Computed values

FrMnFeF6 [#74] / HSE06 / largest sphere-integrated Mn moment magnitude 4.20 μ_B / largest sphere-integrated Fe moment magnitude 4.10 μ_B / largest sphere-integrated F moment magnitude 0.13 μ_B
Ca2CoRhO6 [#2] / HSE06 / largest sphere-integrated Co moment magnitude 3.02 μ_B / largest sphere-integrated Rh moment magnitude 1.02 μ_B / largest sphere-integrated O moment magnitude 0.25 μ_B
Cs2Mn(SO4)2·6H2O [P21/c] / HSE06 / largest sphere-integrated Mn moment magnitude 4.30 μ_B
MnMoO4 [#82] / HSE06 / largest sphere-integrated Mn moment magnitude 4.02 μ_B
BaNiCo3O8 [#166] / HSE06 / largest sphere-integrated Ni moment magnitude 1.60 μ_B / largest sphere-integrated Co moment magnitude 0.93 μ_B / largest sphere-integrated O moment magnitude 0.13 μ_B
Ra3CaU2O9 [#164] / HSE06 / largest sphere-integrated U moment magnitude 0.86 μ_B
BaTbMn2O6 [P21/c] / HSE06 (remark: 4f moments left out) / largest sphere-integrated Mn moment magnitude 3.12 μ_B
Ba2YTi3O8 [#123] / HSE06 / largest sphere-integrated Ti moment magnitude 0.42 μ_B
V2O3F3 [#5] / HSE06 / largest sphere-integrated V moment magnitude 0.78 μ_B
Sr4Fe3ReO12 [Im-3m] / HSE06 / largest sphere-integrated Fe moment magnitude 3.95 μ_B
Ba2CoO4 [#14] / HSE06 / largest sphere-integrated Co moment magnitude 3.04 μ_B / largest sphere-integrated O moment magnitude 0.41 μ_B; vs expt.: ordered moment 2.69 μB (for Co, at 5 K, by neutron diffraction, on a single crystal)
FeSb(PO4)2 [#11] / HSE06 / largest sphere-integrated Fe moment magnitude 3.98 μ_B / largest sphere-integrated O moment magnitude 0.11 μ_B